Task: estimate the GGA-PBE result for HfZrO4 in P21/m.
Answer: calculated Eg (direct) 4.352 eV

Q: What does r2SCAN+D3(BJ) give for ordered In0.75Ga0.25S in Pm, monoclinic?
A: The calculated Eg (direct) is 1.315 eV.

Q: What does GGA-PBEsol give for Mo4Ag in I4/mmm, tetragonal?
A: The density of states within about 0.2 eV of the Fermi energy is 0.922 states/eV per atom.

Task: estimate the GGA-PBEsol result for cubic barium zirconate in Pm-3m, cubic (under 9 GPa) (remark: doubtful).
Answer: directionally averaged hole effective mass (harmonic mean) 1.185 m_e

Q: What does PET-OMAD-S (machine-learned potential) give for L12-ordered Au3Cu (remark: without LO-TO splitting)?
A: The highest Γ-point phonon frequency is 163 cm⁻¹.

Task: estimate the HSE06@PBE result for Cd2ZnS2Se in P3m1, trigonal ([0001], [1-100] shear strain component = +2.25%).
Answer: calculated band gap 1.43 eV

Task: estimate the SCAN result for a sheet of NbWTe3S.
Answer: workfunction 5.06 eV

Task: estimate the optB86b-vdW result for InGaSeTe in P-6m2, hexagonal (+2.4% uniaxial deformation along [11-20]).
Answer: calculated band gap 0.00 eV

Task: estimate the GGA-PBEsol result for RuCoNi2 in F-43m, cubic (remark: doubtful).
Answer: density of states within about 0.2 eV of the Fermi energy 1.577 states/eV per atom

Task: estimate the GFN1-xTB (tight binding) result for GeBi4Te7 in P-3m1, trigonal (under 6 GPa).
Answer: frequency of the lowest Γ-point optical mode (negative values denote imaginary frequencies) -147.2 cm⁻¹

Q: What does LDA (VWN) give for GeSe in P63mc (remark: doubtful: it includes the strain energy of another functional's geometry)?
A: The ΔE relative to R3m is 180.2 meV per atom.

Task: estimate the MACE-MPA-0 (machine-learned potential) result for RuCo3PtSi10 in Imm2, orthorhombic.
Answer: E_form -0.44 eV atom⁻¹

Q: What does HSE give for a 2D sheet of bismuth sulfide?
A: The EA is 5.11 eV.

Q: What does MS2 give for ordered Zr0.5Ti0.5Si2 in F222, orthorhombic?
A: The mean atomic volume is 15.3 Å³ per atom.

Task: estimate the r²SCAN result for ordered GaP0.5As0.5 in P3m1, trigonal (+1.5% biaxial strain parallel to (0001)).
Answer: unit-cell edge length a 3.989 Å, lattice parameter c 19.13 Å, crystallographic density Dx 4.636 g cm⁻³, average nearest-neighbor distance 2.400 Å, shortest Ga–neighbor distance in the first coordination shell 2.361 Å and distance from Ga to its farthest first-shell neighbor 2.454 Å

Q: What does PET-OMat-S (machine-learned potential) give for Fe6CoNi in Amm2 (+1% biaxial strain in the (001) plane, other dimensions held)?
A: The energy difference ΔE with respect to the unstrained lattice is 2.766 meV per atom and the average of the two in-plane principal stresses (tension taken as positive) is 3.802 GPa.

Q: What does SCAN give for Y2Re4SiGeC2 in Amm2, orthorhombic (remark: doubtful: it includes the strain energy of another functional's geometry)?
A: The E_form is -0.46 eV atom⁻¹.

Q: What does MACE-MPA-0 (machine-learned potential) give for ruthenium dioxide in P4_2/mnm, tetragonal (-2.4% biaxial strain parallel to (001))?
A: The mean atomic volume is 10.7 Å³ per atom.
Experiment gives unstrained RuO2 (P42/mnm) a volume of 10.45 Å³/atom (diffraction).

Q: What does PBE0 give for Al2PBr in P-6m2 (at 4 GPa)?
A: The calculated band gap is 0.00 eV.

Q: What does GGA-PBE give for GeSn2N4 in Pm (remark: doubtful: the gap is so narrow that the bands may be inverted)?
A: The electron band mass is 0.12 m_e.

Q: What does LDA give for a 2D sheet of ordered In0.5Ga0.5Te?
A: The average in-plane Young's modulus Y2D is 53.14 N/m.

Q: What does GFN1-xTB (tight binding) give for In2Ga2As3Sb in R3m, rhombohedral (+1.5% uniaxial deformation along [0001])?
A: The mean atomic volume is 26.7 Å³ per atom.

Task: estimate the GGA-PBE result for CaMg2Sb2 in P-3m1, trigonal (at the lattice parameters of CaMg2Bi2).
Answer: electron band mass 0.30 m_e

Q: What does LDA give for Cd2SnGeO6 in R3, rhombohedral (under 16 GPa)?
A: The mean atomic volume is 10.2 Å³ per atom.